NaBiRu2O6 (P4mm) was studied in PBEsol (remark: doubtful), where its largest local magnetic moment (spin contribution) equals 0.000 Bohr magnetons.

colquiriite-type LiCaNiF6 was studied in r2SCAN, where its largest local magnetic moment (spin contribution) equals 2.220 Bohr magnetons.

α-Fe2O3 (R-3c) ((0001) biaxial strain, ε = +4.5%) was studied in rSCAN (remark: doubtful: the run may have ended in a false, metastable or unconverged electronic or spin state), where its largest local magnetic moment (spin contribution) equals 4.021 Bohr magnetons. Experimentally, unstrained Fe2O3 (α, R-3c) has an ordered moment of 4.9 μB (for Fe, 4.2 K).

monoclinic Ba2 F6 O1 V1 (Cc) was studied in PBE+U, where its largest local magnetic moment (spin contribution) equals 1.040 Bohr magnetons.

Within PBE+U, tetragonal Ba1 Eu1 Ge4 P4 (P4_2mc) is found to have a largest local magnetic moment (spin contribution) of 6.740 Bohr magnetons.

orthorhombic Nd2 Ni1 O4 (Fmmm) (under an applied pressure of 10 GPa) was studied in HSE06, where its largest local magnetic moment (spin contribution) equals 2.864 Bohr magnetons. In the lab, Nd2 Ni1 O4 (low-temperature tetragonal (LTT) Ruddlesden-Popper, P42/ncm) at ambient pressure shows an ordered moment of 3.2 μB (powder, for Nd, 1.5 K, earlier experiment).

Within LDA (VWN), O3-KCrS2 is found to have a largest local magnetic moment (spin contribution) of 2.869 Bohr magnetons. Experimentally, KCrS2 (R-3m) has an ordered moment of 3.04 μB (powder, for Cr, neutron diffraction).

Within r2SCAN, monoclinic Fe2 O6 Si1 Sr1 (C2) is found to have a largest local magnetic moment (spin contribution) of 4.120 Bohr magnetons.

triclinic O5 Pb1 Sb1 V1 (P-1) was studied in PBE+U, where its largest local magnetic moment (spin contribution) equals 0.000 Bohr magnetons.

Within PBE, tetragonal Cr4 Sb2 Si1 (I4/mcm) is found to have a largest local magnetic moment (spin contribution) of 1.410 Bohr magnetons.

Within r2SCAN, monoclinic F1 Ni1 O3 Se1 (P2_1/c) is found to have a largest local magnetic moment (spin contribution) of 1.480 Bohr magnetons.

NaMn7O7F (P3m1) (+1.6% uniaxial strain along [0001]) was studied in PBE0 (remark: not the ground state), where its largest local magnetic moment (spin contribution) equals 4.566 Bohr magnetons.

Within PBE, spinel CdCr2Se4 is found to have a largest local magnetic moment (spin contribution) of 2.997 Bohr magnetons.

LiTi2Ni6O13 (R-3) was studied in PBE+U, where its largest local magnetic moment (spin contribution) equals 1.510 Bohr magnetons.

Within PBE+U, rhombohedral Co2 K1 O3 (R-3m) is found to have a largest local magnetic moment (spin contribution) of 1.340 Bohr magnetons.

rhombohedral Cr1 Cs4 F12 Pt1 (R-3m) was studied in PBEsol, where its largest local magnetic moment (spin contribution) equals 2.050 Bohr magnetons.

hexagonal Ba1 Mn2 O6 Sr1 (P-6m2) (↑↓↑↓ spin stacking of (0001) planes) was studied in r2SCAN, where its largest local magnetic moment (spin contribution) equals 2.699 Bohr magnetons and its energy relative to the FM-initialized state equals -169.6 meV per Mn atom.

monoclinic Ni1 P1 S3 (C2/m) ((001) biaxial strain, ε = +0.5%) was studied in SCAN, where its largest local magnetic moment (spin contribution) equals 1.379 Bohr magnetons. In the lab, unstrained Ni1 P1 S3 (monoclinic layered honeycomb, C2/m) shows an ordered moment of 1.05 μB (for Ni, quoted from earlier experiment).

Within PBE+U, triclinic Hg2 Mn1 O6 Te1 (P-1) is found to have a largest local magnetic moment (spin contribution) of 4.590 Bohr magnetons.

tetragonal Co1 Cu2 S4 Si1 (I-42m) (under biaxial strain of +1.6% in the (001) plane, other dimensions fixed) was studied in r2SCAN, where its largest local magnetic moment (spin contribution) equals 2.384 Bohr magnetons, its energy difference ΔE with respect to the unstrained lattice equals 4.817 meV atom⁻¹ and its average in-plane stress (tensile positive) equals 2.939 GPa.

tetragonal As2 Eu1 Pd1 Ru1 (P4/nmm) was studied in WC, where its largest local magnetic moment (spin contribution) equals 6.655 Bohr magnetons.

Within rev-vdW-DF2+U, KNaNiF4 (I4mm) (+2% uniaxial strain along [110]) is found to have a largest local magnetic moment (spin contribution) of 1.844 Bohr magnetons.

Within HSE06, rhombohedral Bi1 O6 Sc1 Ti2 (R3) is found to have a largest local magnetic moment (spin contribution) of 0.735 Bohr magnetons.

Mn5SbO12 (C2/m) (+2.4% biaxial strain in the (001) plane) was studied in LDA+U, where its largest local magnetic moment (spin contribution) equals 3.468 Bohr magnetons.

Within PW91, TiNiGe (F-43m) (on the lattice of TiNiSn) is found to have a largest local magnetic moment (spin contribution) of 0.000 Bohr magnetons.

Within PBE, monoclinic Cr1 Cs1 F3 (C2/m) is found to have a largest local magnetic moment (spin contribution) of 3.993 Bohr magnetons.

Within r2SCAN, tetragonal Ba1 Mn1 Sb2 (I4/mmm) (under an applied pressure of 4 GPa) is found to have a largest local magnetic moment (spin contribution) of 4.067 Bohr magnetons. When Ba1 Mn1 Sb2 (I4/mmm) is measured, the ordered moment is 3.95 μB (for Mn, at 4 K, by neutron diffraction, on a single crystal).

LiAgFe2O4 (Imma) was studied in r2SCAN, where its largest local magnetic moment (spin contribution) equals 4.040 Bohr magnetons.

A two-dimensional (2D) nanosheet of Cl6 Co1 Cr1 was studied in PBE, where its largest local magnetic moment (spin contribution) equals 2.720 Bohr magnetons.

monoclinic Mn1 O3 Sb1 (C2/c) (↑↓↑↓ spin stacking of (100) planes) was studied in PBEsol+U, where its largest local magnetic moment (spin contribution) equals 3.817 Bohr magnetons.

orthorhombic Nb1 O9 Rb1 V3 (Pmn2_1) was studied in r2SCAN, where its largest local magnetic moment (spin contribution) equals 1.090 Bohr magnetons.

triclinic Li1 Mn8 O16 (P1) was studied in r2SCAN, where its largest local magnetic moment (spin contribution) equals 3.760 Bohr magnetons.